Calculated properties

Compound	Symmetry	System	Functional	Remark	Result	experimental value
orthorhombic Sn4C3Ge	Amm2	-	PET-MAD-S 1.6 (machine-learned potential)	-	Voigt–Reuss–Hill shear modulus 45.03 GPa; Hill Young's modulus EH 116.5 GPa; Poisson's ratio from the Hill-averaged bulk and shear moduli 0.294; empirical Vickers hardness estimate 6.799 GPa; longitudinal wave velocity of the polycrystalline aggregate 4.910 km s⁻¹; transverse elastic wave velocity in the polycrystal 2.651 km s⁻¹	-
monoclinic Cs5RbBr6	P2/m	-2.4% uniaxial deformation along [100]	PW91	doubtful	direction-averaged hole mass mh (harmonic mean) 1.335 mₑ	-
hexagonal bismuth	P63/mmc	-	LDA	doubtful: it includes the strain energy of another functional's geometry	relative total energy (R-3m phase taken as zero) 95.67 meV per atom	-
orthorhombic MgCdSSe	Pmm2	under biaxial strain of -2% in the (001) plane	PBEsol	-	longest Se bond length in the first coordination shell 2.607 angstrom; strain component in the direction normal to (001) 2.919 %	-
tetragonal lanthanum niobate	P-4m2	same cell size and shape as YNbO4	r2SCAN	-	calculated Eg 1.53 eV	LaNbO4 (C2/c): optical gap 4.35 eV (from a fit that allows for excitons, at an unstated temperature, by diffuse reflectance, on a powder)
orthorhombic TaMoCSn	Pmm2	-	PBE	-	cell volume per atom 18.6 Å^3/atom	-
orthorhombic BiIn3PAs3	Amm2	same cell size and shape as TlIn3PAs3	PBE	-	calculated Eg 0.00 eV	-
BaSrZrHfO6	F-43m	-	PBEsol	-	calculated Eg 3.40 eV	-
InGaSe2	-	2D form	r2SCAN	doubtful	electron affinity 4.31 eV	-
trigonal TaMo3S4Se4	P3m1	under biaxial strain of +2% in the (0001) plane	GFN1-xTB (tight binding)	doubtful: it relaxed to a cell whose proportions differ from the given one's by over 8%	cell volume per atom 19.3 Å^3/atom	-
ZnO	P42/mnm	-	PBE+D3(BJ)	-	calculated Eg 0.82 eV	ZnO (phase not stated): band gap 3.4 eV (Zn-excess phosphor)
hexagonal Ga2NP	P-6m2	same cell size and shape as Al2NP	LDA	doubtful	mean density of states in a window of roughly ±0.2 eV centred on EF 0.046 states/eV per atom	-
Hg4SSeTe2	Pm	-	MACE-MPA-0 (machine-learned potential)	-	cell volume per atom 33.1 Å^3/atom	-
rhombohedral Mg2PBr	R3m	-	PET-OMat-S+D3(BJ) (machine-learned potential)	-	lowest q = 0 optical phonon frequency ν_opt (minus sign if imaginary) 47.08 cm⁻¹	-
monoclinic Hf2ZrC3	P2/m	-	r2SCAN	-	E_f -1.14 eV atom⁻¹	-
rhombohedral CuZn	R-3m	under biaxial strain of +2.25% in the (0001) plane	PBEsol	doubtful	total energy per atom referenced to zero strain 9.424 meV per atom	-